crystal & space group & system & functional & remark & calculated energy gap [eV] & measured \\
\hline
AgCuSr2 & P4/mmm & - & PBEsol+SOC & - & 0.00 & - \\
CuRbCs4O2Te & P4/mmm & - & GW (G₀W₀@r2SCAN) & - & 1.71 & - \\
InTl2LuCl6 & R3 & at the lattice parameters of ScTl2InCl6 & DD-PBE0 & - & 4.76 & - \\
MgZn2O3 & I4/mmm & +2.25% biaxial strain in the (001) plane & DFT-HSE06 & - & 3.25 & MgZn2O3 (alloy, P63mc): band gap = 3.99 eV (film, optical transmission) \\
As3PS6 & P2_1 & - & r2SCAN+D3(BJ) & - & 2.27 & - \\
BeK2Rb2As2 & R-3m & - & DFT-PBEsol & - & 0.75 & - \\
Ac3LiNa2Sb3H3 & R32 & - & M05 & - & 1.63 & - \\
VCu3SSe3 & R3m & - & DD-r2SCANH & - & 1.93 & - \\
PbAg2BeTe3Se & P1 & - & DFT-HSE06 & doubtful & 0.50 & - \\
M'-type lutetium orthotantalate & - & -1.2% (100) biaxial strain & DFT-HSE06 & - & 5.72 & - \\
ZnCaAsN & P4/nmm & - & BEEF-vdW & - & 0.00 & - \\
CdZnSSe & P-4m2 & on the lattice of MgZnSSe & RS-DDH+SOC & - & 2.29 & Cd0.5Zn0.5S0.5Se0.5 (wurtzite, P63mc): band gap = 2.43 eV (film, 300 K, optical transmission) \\
AlGa3PAs3 & Amm2 & +1.5% (001) biaxial strain & MS-B86bl & - & 0.92 & - \\
Ge3S5Se & Cm & - & rev-vdW-DF2 & - & 0.23 & - \\
ordered Ga0.8Al0.2P & I-4 & at the lattice parameters of Ga4AlAs5 & revTPSS & - & 1.38 & - \\
ZnPtNb & P-6m2 & - & DFT-HSE06 & - & 0.00 & - \\
TlCaO6I & P312 & - & CAM-B3LYP & - & 6.20 & - \\
SnZr2 & Cmmm & - & WC & - & 0.00 & - \\
Zn3BeSe4 & Pm & +1.6% (010) biaxial strain & r2SCAN0 & - & 3.71 & - \\
ScIr2AgB2 & Cmmm & - & MS0 & - & 0.00 & - \\
CdAs2 (cadmium diarsenide) & I4_122 & -2% (001) biaxial strain & PBE0 & - & 1.36 & unstrained CdAs2 (I4122): band gap = 1.0 eV (298 K) \\
LiRh2Zr & P4/mmm & +3.6% shear, axes [110] and [001] & HSE12 & - & 0.00 & - \\
Cd2MgS3 & P3m1 & +1.2% (0001) biaxial strain & DFT-PBEsol & - & 1.49 & - \\
Hg2Sr & Cmmm & - & r2SCAN-L & - & 0.00 & - \\